Formula; Space group; Case; Theory; Remark; Result; lab value
Pd3PtNb2; Pmm2; biaxial ε_∥ = -0.75%, (100) plane; r²SCAN-L; -; density of states within about 0.2 eV of the Fermi level 0.625 states/eV per atom; -
CaCu4In2Sn; R-3m; -; PBEsol; -; "density of states within about 0.2 eV of the Fermi level 0.395 states/eV per atom; shear modulus (Hill average) 11.74 GPa; Young's modulus (Hill average) 33.01 GPa; elastic constant C11 120.8 GPa; elastic constant C12 74.57 GPa; elastic constant C13 32.00 GPa"; -
IrBaSiO6; P312; lattice parameters set to BaIrGeO6 values; optB88-vdW; -; "density of states within about 0.2 eV of the Fermi level 0.668 states/eV per atom; spin polarisation near the Fermi level 25.54 %; largest spin moment on one atom 0.544 μB"; -
Ni7Sb; P-6m2; -; AM05; -; "density of states within about 0.2 eV of the Fermi level 1.578 states/eV per atom; spin polarisation near the Fermi level -53.03 %; largest spin moment on one atom 0.578 μB"; -
Sn2ZnCa2; C2/m; -; HSE06; -; density of states within about 0.2 eV of the Fermi level 0.178 states/eV per atom; -
MnAl; P4/mmm; -0.75% uniaxial strain along [001]; PBEsol; -; "density of states within about 0.2 eV of the Fermi level 0.540 states/eV per atom; mean Fermi velocity 4.650 10⁵ m/s; spin polarisation near the Fermi level -40.27 %; largest spin moment on one atom 2.259 μB; energy relative to the unstrained cell 0.209 meV/atom; uniaxial stress, positive in tension -0.529 GPa"; unstrained MnAl (τ, P4/mmm): ordered moment = 1.94 μB (for Mn)
W2LaSiGeC; P4mm; lattice parameters set to LaCr2SiGeC values; PBEsol; -; "density of states within about 0.2 eV of the Fermi level 0.495 states/eV per atom; shear modulus (Hill average) 146.9 GPa; Young's modulus (Hill average) 378.9 GPa; elastic constant C11 596.6 GPa; elastic constant C12 163.2 GPa; elastic constant C13 208.4 GPa"; -
Ni5Fe; P-62m; -; PBEsol; -; "density of states within about 0.2 eV of the Fermi level 1.054 states/eV per atom; spin polarisation near the Fermi level -68.74 %; largest spin moment on one atom 2.703 μB; magnetocrystalline anisotropy (positive for an easy axis) 0.014 meV/atom; magnetocrystalline anisotropy per volume (positive for an easy axis) 0.211 MJ/m³; orbital moment of the most magnetic element 0.046 μB"; -
PbAu7; Fm-3m; -; mBEEF; doubtful; density of states within about 0.2 eV of the Fermi level 0.342 states/eV per atom; -
CuLi2NiO4; P2/m; -; BEEF-vdW; -; "density of states within about 0.2 eV of the Fermi level 0.509 states/eV per atom; spin polarisation near the Fermi level 1.30 %; largest spin moment on one atom 0.751 μB"; -
VFeCoAg; Pmmm; -; PBEsol+SOC; doubtful; "density of states within about 0.2 eV of the Fermi level 0.865 states/eV per atom; largest spin moment on one atom 1.765 μB; largest orbital moment on one atom, in size 0.051 μB"; -
Ru7Pt; Fmm2; +2% uniaxial strain along [010], other dimensions held; PBEsol; -; "density of states within about 0.2 eV of the Fermi level 0.899 states/eV per atom; energy relative to the unstrained cell 10.98 meV/atom; uniaxial stress, positive in tension 12.76 GPa"; -
Rh4ScHf5; P4/mmm; -; r²SCAN-L; -; density of states within about 0.2 eV of the Fermi level 0.959 states/eV per atom; -
Hf2N; I41/amd; uniaxial strain ε = +2.4% along [110]; SCAN+rVV10; -; density of states within about 0.2 eV of the Fermi level 0.439 states/eV per atom; -
AuPdSb2; P-3m1; under 2 GPa pressure; PBEsol; -; "density of states within about 0.2 eV of the Fermi level 0.411 states/eV per atom; mean Fermi velocity 7.667 10⁵ m/s"; -
Zn2LaGeC; Cmcm; biaxial ε_∥ = +1.6%, (001) plane; rSCAN; -; density of states within about 0.2 eV of the Fermi level 0.406 states/eV per atom; -
Ti4GaSn; P-6m2; +1% biaxial strain in the (0001) plane, other dimensions held; r²SCAN; -; "density of states within about 0.2 eV of the Fermi level 0.938 states/eV per atom; energy relative to the unstrained cell 3.050 meV/atom; mean in-plane stress, positive in tension 3.184 GPa"; -
γ-Fe; -; uniaxial strain ε = -0.5% along [110]; r²SCAN; -; "density of states within about 0.2 eV of the Fermi level 0.805 states/eV per atom; mean Fermi velocity 4.544 10⁵ m/s; spin polarisation near the Fermi level -67.07 %; largest spin moment on one atom 2.845 μB; energy relative to the unstrained cell -12.72 meV/atom; uniaxial stress, positive in tension 8.175 GPa"; unstrained Fe (γ (fcc), Fm-3m): ordered moment = 0.7 μB (for Fe, approximate, metastable γ-Fe at low temperature)
AlPt7; Fm-3m; uniaxial strain ε = +2% along [111]; LDA; doubtful: the average over energy may be far from the value at the Fermi level itself, and can even change the other way; density of states within about 0.2 eV of the Fermi level 1.097 states/eV per atom; -
Mg2Sc2Pt3; R-3m; +3% biaxial strain in the (0001) plane, other dimensions held; PBEsol; -; "density of states within about 0.2 eV of the Fermi level 0.572 states/eV per atom; energy relative to the unstrained cell 25.58 meV/atom; mean in-plane stress, positive in tension 6.990 GPa"; -
AlB2-type CrB2; -; -; PBEsol; -; "density of states within about 0.2 eV of the Fermi level 0.861 states/eV per atom; mean Fermi velocity 2.632 10⁵ m/s; spin polarisation near the Fermi level 58.00 %; largest spin moment on one atom 0.645 μB"; ordered moment = 0.5 μB (hexagonal C32 (AlB2-type), single crystal, for Cr, neutron scattering)
Sc2Ru3Co; R-3m; -; PBEsol; -; "density of states within about 0.2 eV of the Fermi level 0.924 states/eV per atom; spin polarisation near the Fermi level -23.37 %; largest spin moment on one atom 0.578 μB; magnetocrystalline anisotropy (positive for an easy axis) 0.030 meV/atom; magnetocrystalline anisotropy per volume (positive for an easy axis) 0.323 MJ/m³; orbital moment of the most magnetic element 0.066 μB"; -
Co5Cu; Cmmm; -; WC; -; "density of states within about 0.2 eV of the Fermi level 1.025 states/eV per atom; spin polarisation near the Fermi level -68.45 %; largest spin moment on one atom 1.680 μB"; -
CdSnPbTe3; Imm2; -; r²SCAN; -; density of states within about 0.2 eV of the Fermi level 0.113 states/eV per atom; -
PdFeSb; P4/nmm; -; r²SCAN; -; "density of states within about 0.2 eV of the Fermi level 0.654 states/eV per atom; largest spin moment on one atom 2.969 μB"; -
PdO2F5; P1; +1.2% uniaxial strain along [001]; rev-vdW-DF2; -; "density of states within about 0.2 eV of the Fermi level 0.729 states/eV per atom; energy relative to the unstrained cell 0.154 meV/atom; uniaxial stress, positive in tension 0.264 GPa"; -
Ni2ZnLu2; Immm; -4.5% axial strain along [100] at fixed cross-section; r²SCAN; -; "density of states within about 0.2 eV of the Fermi level 0.609 states/eV per atom; energy relative to the unstrained cell 20.43 meV/atom; uniaxial stress, positive in tension -8.685 GPa"; -
Cd2Cu2SSe3; Cmmm; -; HSE06; -; density of states within about 0.2 eV of the Fermi level 0.343 states/eV per atom; -
VPd3; Pm-3m; -0.5% biaxial strain in the (001) plane; WC; -; "density of states within about 0.2 eV of the Fermi level 1.195 states/eV per atom; spin polarisation near the Fermi level 88.32 %; largest spin moment on one atom 1.341 μB"; -
GeSeTe; Immm; under 1.5 GPa pressure; HSE06+D3(BJ); -; density of states within about 0.2 eV of the Fermi level 0.120 states/eV per atom; -
V2NiCoSb4; P-3m1; -; r²SCAN; -; density of states within about 0.2 eV of the Fermi level 0.733 states/eV per atom; -
Zr4Te5S; C2/m; -; HSE06; doubtful; density of states within about 0.2 eV of the Fermi level 0.236 states/eV per atom; -